First-principles data

[DFT-PBEsol] hexagonal Pd₃Ge₂ [P6̄m2, no. 187]: DOS near E_F (about ±0.2 eV) = 0.500 states/eV per atom
[CHGNet 0.3.0 (machine-learned potential)] orthorhombic Ga₃AlSb₃As [Amm2, no. 38], (001)-plane biaxial strain: +1.2%: E(ε) − E(0) = 0.793 meV atom⁻¹, mean in-plane stress (negative in compression) = 0.392 GPa
[HSE06@PBE] ZrHf₂S₆, freestanding sheet: electron affinity = 4.79 eV
[DFT-r2SCAN] monoclinic MgFe₃O₂F₆ [P2₁/c, no. 14]: magnetization M = 0.00 μ_B/atom
[GW (G0W0@PBE)] beta-CuCl: computed electronic band gap = 1.65 eV [experiment: CuCl (F-43m): band gap = 3.39 eV (low temperature, exciton energy plus binding energy, exciton spectroscopy)]
[PBE+U] monoclinic Cd₂FeGaO₅ [Cc, no. 9]: largest on-site spin moment = 4.260 μ_B
[PET-MAD-S 1.6 (machine-learned potential)] LuWAs3 [R-3c]: ΔE_f = -0.30 eV per atom
[MACE-MPA-0 (machine-learned potential)] orthorhombic CoB [Cmcm, no. 63]: volume per atom = 7.9 A^3/atom [experiment: CoB (Pnma): volume = 7.86 Å³/atom (diffraction)]